Simulation summary

Ag1 Lu1 S2 in I4_1/amd, No. 141, under biaxial strain of -1.6% in the (100) plane / DFT-r2SCAN / direction-averaged hole mass mh (harmonic mean) 0.496 m_0 / strain energy 4.190 meV per atom / ⟨σ∥⟩ (tension positive) -2.150 GPa
ordered CdTe0.5Se0.5 in Cm, No. 8, ε_[010] = +3%, uniaxial / PET-MAD-S 1.6 (machine-learned potential) / strain energy 3.220 meV per atom / uniaxial stress (+ tensile, − compressive) 1.099 GPa
HgAl2S4 in P-42m / HSEsol / computed Eg 2.37 eV
SiH in P-3m1, -3% biaxial strain in the (0001) plane, other dimensions held / HSE06@PBE / computed Eg (direct) 2.988 eV
ordered LiTa0.5Nb0.5O3 in R-3, No. 148, P = 12 GPa / GLLB-SC / average electron effective mass 0.87 m_0
ordered In0.5Ga0.25Al0.25Sb in Pmm2, No. 25, ε_[010] = +2%, uniaxial / MACE-MPA-0 (machine-learned potential) / strain energy 2.219 meV per atom / uniaxial stress (+ tensile, − compressive) 1.069 GPa
Pb3 Sr1 in Pm-3m, No. 221, under biaxial strain of -2% in the (001) plane / DFT-r2SCAN / ⟨σ∥⟩ (tension positive) -1.215 GPa
rhombohedral lanthanum gallate, under biaxial strain of -1.5% in the (0001) plane / DFT-PBEsol / unit-cell edge length a 5.443 Å / lattice constant c 13.42 Å / ρ 7.427 g/cm^3 / average distance from each atom to its closest neighbor 2.043 Å / shortest center-to-vertex distance in the La coordination polyhedron 2.384 Å / d_max from La to its first coordination shell 2.384 Å; vs lab value: unstrained LaGaO3 (high-temperature, LaAlO3 type, R-3c): a = 5.579, c = 13.54 Å (high-temperature phase, hexagonal axes); unstrained LaGaO3 (perovskite, Pnma): density = 7.208 g/cm³ (from unit-cell volume)
AuBi4 in Ccce, on the lattice of AuSn4 / DFT-r2SCAN (remark: doubtful) / electronic DOS in a window of about ±0.2 eV centered on the Fermi energy 0.461 states/eV per atom
Cu1 In1 in P4/mmm, No. 123, relaxed from Cmmm / DFT-PBEsol / V/N 16.7 Å³ per atom
tetragonal zinc difluoride / DFT-PBE (remark: without LO-TO splitting) / highest optical phonon frequency at Γ 484 cm⁻¹; vs lab value: highest zone-centre phonon = 522 cm⁻¹ (polarized Raman scattering at room temperature)
B2 In2 W1 in Imm2, No. 44 / DFT-PBEsol / unit-cell edge length a 3.274 Å / unit cell dimension b 8.645 Å / lattice constant c 5.445 Å / ρ 9.376 g/cm^3 / average distance from each atom to its closest neighbor 2.105 Å / shortest center-to-vertex distance in the B coordination polyhedron 1.718 Å
Al1 Cu2 Ni1 in P2/m, No. 10 / DFT (LDA) / V/N 11.3 Å³ per atom
MoReTe4 in P-6m2 / DFT-PBE (remark: doubtful: it includes the strain energy of another functional's geometry) / formation energy from the elements 0.06 eV atom⁻¹
TaNbSe5 in Pm / DFT-PBEsol / V/N 28.0 Å³ per atom
As1 Cd1 Pd5 in P4/mmm, No. 123, ε_[001] = -2.25%, uniaxial / MACE-MPA-0 (machine-learned potential) / strain energy 3.044 meV per atom / uniaxial stress (+ tensile, − compressive) -2.577 GPa